compound & symmetry & system & theory & remark & theoretical VBM–CBM gap [eV] & lab value \\
\hline
T-YTaO4 & I41/a & - & HSE06 & - & 6.09 & YTaO4 (P2/c): band gap 5.1 eV (powder, absorption edge and luminescence excitation) \\
Tl2Sr2SnS4 & P-3m1 & - & r²SCAN+rVV10 & - & 1.67 & - \\
PbSn4Te5 & I4/mmm & - & HSE06 & - & 0.35 & - \\
rhombohedral Ga₄HgSb₄Se & R3m, #160 & - & HSE06 & - & 0.46 & - \\
Ba2ScO3F & I4mm & - & HSE06 & - & 5.04 & - \\
NaAgSe & Fddd & no spin & r²SCAN+rVV10 & - & 2.08 & - \\
Cs2SnGeBr6 & R3m & - & HSE06 & - & 1.04 & Cs2SnGeBr6 (alloy, Pm-3m): band gap 1.9 eV (diffuse reflectance) \\
tetragonal SnHgCs₂Se₄ & I4̄2m, #121 & - & HSE06 & - & 2.42 & - \\
tetragonal GaCu₂TlSe₄ & I4̄2m, #121 & - & HSE06 with spin-orbit coupling & - & 0.11 & - \\
Na5InO4 & Pmmn & - & HSE06 & - & 3.31 & - \\
triclinic Ta₂Ca₃O₈ & P1, #1 & - & an optimally tuned hybrid with spin-orbit coupling & - & 5.93 & - \\
sulvanite-type Cu3TaS4 & P-43m & - & DD-r²SCANH with spin-orbit coupling & - & 3.15 & band gap 2.75 eV (sulvanite) \\
alpha-plumbic oxide & Pbcn, #60 & no spin & r2SCAN & - & 0.00 & PbO2 (β, P42/mnm): optical gap 1.7 eV \\
trigonal VKTeO₆ & P3, #143 & - & r²SCAN+rVV10 & - & 2.10 & - \\
Li6AsF3 & Cmcm & - & DD-r²SCANH with spin-orbit coupling & - & 3.91 & - \\
trigonal Tc₃Cr₃La₅O₁₈ & P3, #143 & - & r2SCAN & - & 1.30 & - \\
tetragonal MgBaSbF & P4/nmm, #129 & start: HSE06 & GW (G₀W₀@HSE06) & - & 2.32 & - \\
orthorhombic MnSrCs₄Se₄ & I222, #23 & - & PBE & - & 1.64 & - \\
orthorhombic ScEuLiTe₃ & Cmcm, #63 & - & r²SCAN+rVV10 & - & 0.09 & - \\
orthorhombic FeNdSrO₄ & Cmcm, #63 & - & r²SCAN+U & 4f levels left out & 2.51 & - \\
perovskite LuCeO₃ & - & - & r2SCAN & - & 0.91 & - \\
orthorhombic Li₅BO₄ & Cmcm, #63 & - & HSE06 & - & 7.50 & - \\
tetragonal K₄Si₅ & I4, #79 & - & HSE06 & - & 1.62 & - \\
monoclinic In₅RbS₈ & C2/m, #12 & - & r²SCANh & - & 2.52 & - \\